Simulation summary

We ran r2SCAN meta-GGA on PdPtGe4 [P4/mmm, tetragonal] (remark: without LO-TO splitting) and found that its highest-frequency Γ mode without LO–TO splitting is 209 1/cm.
We ran r2SCANh on Sr4Sn2TeSe5 [C2/m] and found that its calculated band gap is 2.0 eV.
We ran HSE06 hybrid DFT on L12 Rh3V (uniaxial strain ε = +0.75% along [111]) and found that its volume per atom is 13 A^3/atom. Experimentally, unstrained Rh3V (Pm-3m) has a volume of 13.66 Å³/atom (diffraction).
When Sr2NaKBr6 [R3, rhombohedral] is calculated with HSE06 hybrid DFT, the formation energy per atom is -2.2 eV atom⁻¹.
When Li3PSSe3 [Cm] is calculated with HSE06 hybrid DFT, the formation energy per atom is -0.9 eV atom⁻¹.
When Al2InNAs2 [Cm, monoclinic] is calculated with r2SCAN meta-GGA (remark: without LO-TO splitting), the highest-frequency Γ mode without LO–TO splitting is 642 1/cm.
When Zn6Au2CuNb3 [Cmmm, orthorhombic] is calculated with r2SCAN+SOC, the formation energy per atom is -0.2 eV atom⁻¹.
When Ni7Cu [Fm-3m] (on the lattice of Pd7Cu) is calculated with r2SCAN+rVV10, the electron spin polarization in an energy window around E_F is -75.83 % and the maximum atom-resolved spin moment is 0.897 μ_B.
When B2CSe [I-42d, tetragonal] is calculated with r2SCAN meta-GGA, the directional harmonic mean hole mass ⟨1/m_h*⟩⁻¹ is 0.332 m0, the arithmetic mean of the Voigt and Reuss shear moduli is 189.8 GPa, the VRH Young's modulus is 431.4 GPa, the C11 is 415.5 GPa and the C12 is 64.43 GPa.
We ran r2SCAN meta-GGA on TiScP2 [R-3m, rhombohedral] (external pressure of 20 GPa) and found that its relative volume variation is -12.08 %.
We ran GGA-PBEsol on CrTi5Se6 [P-31m, trigonal] and found that its formation energy per atom is -1.0 eV atom⁻¹.
We ran r2SCAN meta-GGA on AlGa2P3 [P6_3mc, hexagonal] and found that its volume per atom is 20 A^3/atom.